Computed values

We ran N12-SX on potassium germyl (P2_1/m, monoclinic) and found that its calculated Eg^dir is 3.236 eV and its orientationally averaged effective hole mass (harmonic average) is 1.054 m_e.
We ran HISS on a (110)-oriented Al2SiS surface (I-42d, tetragonal) (15.7 Å thick layer) and found that its calculated Eg^dir is 1.444 eV.
We ran DFT-HSE06 on a (110)-oriented strontium hexafluorogermanate surface (Fm-3m, cubic) (8.9 Å thick layer) and found that its calculated Eg^dir is 6.742 eV.
We ran DFT-PBEsol on KNaPH (P3m1, trigonal) and found that its calculated Eg^dir is 1.488 eV.
When a (11-20)-oriented Si3CGe2 surface (P3m1, trigonal) (3.6 Å thick layer) is calculated with DFT (LDA), the calculated Eg^dir is 0.708 eV.
When a (110)-oriented chalcopyrite CdSiSb2 surface (9.0 Å thick layer) is calculated with SCAN, the calculated Eg^dir is 0.541 eV.
When the (11-20) surface of KBaSb (P63/mmc) (11.9 Å film) is calculated with DFT (LDA) (remark: doubtful: the gap is so narrow that the bands may be crossed or inverted), the calculated Eg^dir is 0.103 eV.
We ran DFT-HSE06 on the (100) surface of BaZnO2 (Pna21) (12.6 Å film) and found that its calculated Eg^dir is 2.958 eV.
When a (001)-oriented thallium chloride surface (Fm-3m, cubic) (19.0 Å thick layer) is calculated with GW (G₀W₀@r2SCAN), the calculated Eg^dir is 4.705 eV. In the lab, bulk TlCl (Pm-3m) shows a smallest direct gap of 3.42 eV.
We ran DFT-HSE06 on a (100)-oriented Al2SSe2 surface (Imm2, orthorhombic) (11.4 Å thick layer) and found that its calculated Eg^dir is 3.439 eV.
We ran HSE12 on a (100)-oriented high-temperature barium germanate surface (4.6 Å thick layer) and found that its calculated Eg^dir is 5.949 eV.
When FePb2C6N6 (P-3) is calculated with TASK, the calculated Eg^dir is 4.499 eV.
When Sr5N2S2 (C2/m, monoclinic) is calculated with DFT-HSE06, the calculated Eg^dir is 1.750 eV.
We ran DFT-HSE06 on a (100)-oriented Y2NBi surface (P4/nmm, tetragonal) (4.5 Å thick layer) and found that its calculated Eg^dir is 1.232 eV.
We ran HSE12s on a (100)-oriented Ga4Al2AsSb5 surface (C2, monoclinic) (19.2 Å thick layer) and found that its calculated Eg^dir is 1.115 eV.
We ran mTASK on the (100) surface of MgCd2Hg2Se5 (I-4m2) (8.6 Å film) and found that its calculated Eg^dir is 1.810 eV.
When a sheet of sodium hexachlorozirconate (R-3, rhombohedral) (3-layer slab) is calculated with r2SCAN+D3(BJ), the calculated Eg^dir is 4.202 eV.
When a (010)-oriented Bi4SeTe5 surface (C2/m, monoclinic) (8.7 Å thick layer) is calculated with HSE12, the calculated Eg^dir is 0.729 eV.
We ran HISS on the (010) surface of Cd3ZnSe3Te (Cm) (8.6 Å film) and found that its calculated Eg^dir is 2.761 eV.
We ran PBEsol+D3(BJ) on the (100) surface of gallium aluminum nitride (GaAl4N5) (I-4, tetragonal) (13.9 Å thick layer) and found that its calculated Eg^dir is 0.970 eV.
We ran DFT-HSE06 on a (100)-oriented SrGeV2O8 surface (C2/m, monoclinic) (8.4 Å thick layer) and found that its calculated Eg^dir is 2.571 eV.
When a sheet of zirconium trisulfide (P2_1/m, monoclinic) (2-layer slab) is calculated with r2SCAN+D3(BJ), the calculated Eg^dir is 1.519 eV. When bulk ZrS3 (ZrSe3 type, P21/m) is measured, the smallest direct gap is 2.57 eV (single crystal, E perpendicular to b, optical absorption).
We ran HISS on the (11-20) surface of Y2SSeH2 (P-3m1) (5.6 Å film) and found that its calculated Eg^dir is 3.025 eV.
We ran HSEsol on the (010) surface of CsAuClF2 (C2/m) (9.8 Å film) and found that its calculated Eg^dir is 2.430 eV.
When Na3Ba3As2Bi (P-62m, hexagonal) is calculated with optPBE-vdW, the calculated Eg^dir is 0.758 eV.
We ran EV93 on Cs2Cd2OSe2 (C2/m, monoclinic) and found that its calculated Eg^dir is 2.056 eV.
We ran DFT-r2SCAN on tantalum dioxide (P2_1/c, monoclinic) and found that its calculated Eg^dir is 0.704 eV. In the lab, TaO2 (P42/mnm) shows a band gap of 0.3 eV (film, spectroscopic ellipsometry).
We ran DFT-HSE06 on the (001) surface of LiO (Pnma) (6.2 Å film) and found that its calculated Eg^dir is 4.017 eV. In experiments on bulk LiO (P63/mmc), the optical gap is 3.0 eV (powder, 295 K, UV/Vis diffuse reflectance).
We ran DFT-HSE06 on Ga2STe2 (Imm2, orthorhombic) and found that its calculated Eg^dir is 2.407 eV.
We ran DFT-r2SCAN on a (010)-oriented Ca6SeTe5 surface (C2/m, monoclinic) (6.6 Å thick layer) and found that its calculated Eg^dir is 1.396 eV.
When the (010) surface of mercury zinc telluride (HgZn2Te3) (Cc, monoclinic) (6.6 Å thick layer) is calculated with DFT-HSE06, the calculated Eg^dir is 2.112 eV.
When the (100) surface of beryllium mercury sulfide (BeHg3S4) (I-42m, tetragonal) (11.2 Å thick layer) is calculated with DFT-HSE06, the calculated Eg^dir is 1.665 eV.